As measured, TiZrO4 (alloy, Pbcn) has a band gap of 3.65 eV (diffuse reflectance at room temperature). According to GW (G0W0@PBE), TiZrO4 in No. 166 has a calculated direct band gap of 3.217 eV.
At the PBE level, a sheet of GaN shows a calculated E_gap of 2.11 eV.